DFT results

LC-ωPBE run on H3LiO6Se2 (Pc), at the r²SCAN equilibrium geometry finished: computed lowest direct bandgap = 11.51 eV [experiment: optical gap 4.9 eV (single crystal, 293 K, optical absorption edge)]
r2SCAN+D4 run on demicheleite-(Br) (BiBrS) finished: E_f = -0.7 eV per atom [experiment: formation enthalpy -168 kJ/mol (give or take 0.02, at 298 K, from decomposition pressures)]
optB86b-vdW run on jamesonite (FePb4S14Sb6) finished: atomic volume = 23 Å³ per atom [experiment: volume 24.27 Å³/atom (296 K, diffraction)]
vdW-DF3-opt2 run on AlF6LiSr (LiSAF) finished: B_0 = 64 GPa